DFT results

Q: What does HSE06, on the structure from r2SCAN0, of the electrons alone, at long wavelengths give for GeSiB₂As₄O₁₃ (space group P1)?
A: The HSE06 refractive index is 1.626 and the HSE06 birefringence is 0.134.

Measurements on CaWO4 (I41/a) find a volume of 13.02 Å³/atom (298 K, diffraction).
Task: estimate the r2SCAN0 result for calcium tungsten oxide (space group Cmcm).
Answer: volume 14.7 Å³ per atom

Task: estimate the r2SCAN+U result for CrIr2V3O12 (space group Cmm2) (remark: the magnetic order is undecided).
Answer: highest magnetic moment on any atom 2.26 Bohr magnetons, μ0M 0.00 T, modulus of the electron spin polarization P(EF) 0.00 % and energetic preference for ferromagnetism over the lowest-lying alternative ordering -4 meV per magnetic atom

Task: estimate the r2SCAN+rVV10 result for Li₃LuAt₆ (space group C2).
Answer: net magnetization 0.00 μB per atom

Task: estimate the DFT-PBEsol result for the (10-10) surface plane of Ni₆Si₂B (space group P-62m) (no spin).
Answer: surface energy per unit area 2.43 J m⁻²

Task: estimate the DFT-r2SCAN result for Ac₂ThSc₃Bi₄Sb₂ (space group C2/m).
Answer: bulk modulus B 60 GPa

Q: What does DFT-HSE06 give for Bi2MgTiO6 (space group R3)?
A: The εs is 37.3.

Q: What does DFT-PBEsol give for the (20-1) surface of Ca5Sm2Rh (space group C2/m)?
A: The surface energy per unit area is 0.53 J m⁻².

Q: What does DFT-HSE06 give for ordered SnTe₀.₅Se₀.₅ (space group R3m)?
A: The computed VBM–CBM gap is 0.22 eV.

Task: estimate the DFT-HSE06 result for CaCuPt₂O₆ (space group Cmmm) (temperature: 300).
Answer: HSE06-BTE ratio of four-phonon to total scattering for heat-conducting modes at room temperature 5.4 % and HSE06 BTE mean free path Λ50 at 50% thermal conductivity accumulation at room temperature 143.1 nm

Task: estimate the HSE06, on the structure from r2SCAN+U, of the electrons alone, at long wavelengths result for TiVO₄ (space group I4₁md).
Answer: linear birefringence 0.033 and n 2.616

Task: estimate the DFT-r2SCAN result for BeSi3As2 (space group I-4m2).
Answer: volume 19.4 Å³ per atom

Task: estimate the DFT-r2SCAN result for TiNbMn₂Co₄ (space group P4/mmm).
Answer: highest magnetic moment on any atom 3.50 Bohr magnetons, μ0M 1.25 T, modulus of the electron spin polarization P(EF) 85 % and energetic preference for ferromagnetism over the lowest-lying alternative ordering 129 meV per magnetic atom

Task: estimate the DFT-HSE06 result for Sr₂CaWO₆ (space group P2₁/c).
Answer: κL along a at room temperature (HSE06, BTE) 2.59 W/(m·K), κ_lat along the b axis at room temperature from the phonon Boltzmann equation in HSE06 2.41 W/(m·K), HSE06 lattice thermal conductivity κ_lat in the c direction at room temperature from the phonon Boltzmann equation 2.66 W/(m·K), HSE06 BTE mean free path Λ50 at 50% thermal conductivity accumulation at room temperature 26.2 nm, κL,avg (300 K, isotopically pure, BTE, HSE06) 2.60 W/(m·K) and HSE06-BTE ratio of four-phonon to total scattering for heat-conducting modes at room temperature 11.0 %

Task: estimate the AMSET without the carriers' screening of phonons (r2SCAN's bands fitted to HSE06's, with spin-orbit coupling) result for ordered GeTe₀.₅Se₀.₅ (space group R3m) (temperature: 900, bands: hse06, carriers: electrons, doping: 19).
Answer: relative contribution of polar optical phonons to electron scattering in the pure crystal at 900 K 71 %, intrinsic electron–polar-phonon scattering rate at 900 K 54.9 per ps and thermoelectric power from AMSET for 10¹⁹ electrons/cm³ at 900 K -354 μV/K

Task: estimate the DFT-r2SCAN result for the (40-41) surface plane of YHf₃O₃N₃ (space group R-3).
Answer: ionization energy 5.04 eV